We ran LDA on MnCuTe2 in P-3m1, trigonal (strained +4.5% in shear between [11-20] and [0001]) and found that its computed energy gap is 0.00 eV.
We ran PBE on WMoO4 in P2/c, monoclinic and found that its average of the 6 shortest interatomic distances from the Mo site is 2.040 Å.
When BC2N in Pmm2, orthorhombic (-1.5% (100) biaxial strain) is calculated with SevenNet-0+D3(BJ) (machine-learned potential), the V/N is 5.7 Å³ per atom.
We ran PBE on ZrRuN2 in R-3m, rhombohedral and found that its E_form is -0.72 eV atom⁻¹.
We ran PBE on cubic BaSnO3 in Pm-3m and found that its V/N is 15.1 Å³ per atom. When it is measured, the volume is 13.87 Å³/atom (diffraction).
We ran SevenNet-0 (machine-learned potential) on Li2GeS3 in Cc, monoclinic and found that its lowest optical-branch frequency at the BZ center (negative for an imaginary mode) is 69.18 cm⁻¹.
When α′-Ag3In (+0.8% (111) biaxial strain) is calculated with PBE, the unit cell dimension a is 4.243 Å, the density ρ is 9.535 g/cc, the nearest-neighbor distance averaged over all atoms is 2.981 Å, the d_min(Ag–first shell) is 2.981 Å, the longest Ag–neighbour distance in the first coordination sphere is 3.019 Å and the relative change in the (111) interplanar spacing is -1.157 %. Measurements on unstrained Ag3In (Pm-3m) find a = 4.144 Å (diffraction).
When Re3Mn3In2C2 in P-4m2 is calculated with PBE (remark: not the ground state), the density of states N(E) averaged over approximately E_F ± 0.2 eV is 0.772 states/eV per atom, the spin polarisation in the vicinity of the Fermi level is -15.65 % and the largest atomic spin magnetic moment is 2.267 μB.